Simulation summary

With the study of adsorption in HSE06 (starting from r2SCAN+rVV10's structures), we obtain for the (001) surface of La10Se19 [P42/n] a HSE06 adsorption energy of O of 1.19 eV, a HSE06 adsorption energy of S of 0.43 eV and a difference in adsorption energies (O minus S) at the HSE06 level of 0.76 eV.
With DFT (r2SCAN), we obtain for the hafnium titanium nitride HfTi<sub>5</sub>N<sub>5</sub> [No. 8] a shear modulus of 153 GPa and a tensile modulus of 378 GPa.
Calculations on SrIBr [No. 62] with hybrid DFT (HSE06) yield a calculated direct band gap of 4.57 eV and a calculated fundamental gap including spin–orbit effects of 4.30 eV. Experiment gives it an optical gap of 5.7 eV (78 K).
With r2SCAN+rVV10, we obtain for the potassium tin selenide K<sub>2</sub>Sn<sub>2</sub>Se<sub>3</sub> [No. 199] a shear modulus of 3 GPa and a tensile modulus of 8 GPa.
With RPBE, we obtain for TiCu2P [I41/amd] (slab: large) (remark: −1.17 eV on another face) an energy of chlorine adsorption with the revised Perdew–Burke–Ernzerhof (RPBE) functional of -0.972 eV.
Calculations on a neutral N vacancy in Ti2AlN [P63/mmc] with DFT (r2SCAN) yield a change in total cell magnetization due to one vacancy of 0.00 μ_B.
Calculations on a (031) slab of niobium silicide Nb<sub>6</sub>Si<sub>5</sub> [No. 72] with DFT (r2SCAN) yield an E<sub>vac</sub> − E<sub>F</sub> of 4.02 eV.
Calculations on the (120) surface of Y2InGaGe [Pmc21] with DFT (r2SCAN) yield a specific surface energy of 1.11 J/m2.
Calculations on a neutral Sn vacancy in Pd2SnAs [P21/c] (Sn-rich) with DFT (r2SCAN) yield a formation energy of 1.28 eV.
With hybrid DFT (HSE06), we obtain for Na<sub>3</sub>GdI<sub>3</sub>Br<sub>3</sub> [No. 146] a calculated E<sub>gap</sub> of 4.28 eV.
Calculations on the point defect Zn<sub>i</sub> in magnesium titanium oxide Mg<sub>2</sub>Ti<sub>3</sub>O<sub>8</sub> [No. 186] with the study of a defect (r2SCAN, against HSE06's band edges, with one trapped carrier's self-interaction removed) yield a defect formation energy at mid-gap under the most favorable growth conditions of -2.04 eV and a midgap interstitial formation energy E<sub>form</sub> relative to the elemental phase of -2.04 eV.
Calculations on Li<sub>16</sub>Mn<sub>7</sub>MoTe<sub>8</sub>O<sub>48</sub> [No. 146] with hybrid DFT (HSE06) yield a density ρ of 5.19 g/cm^3 and an E<sub>hull</sub> (compound itself excluded from the hull) of 97 meV atom⁻¹.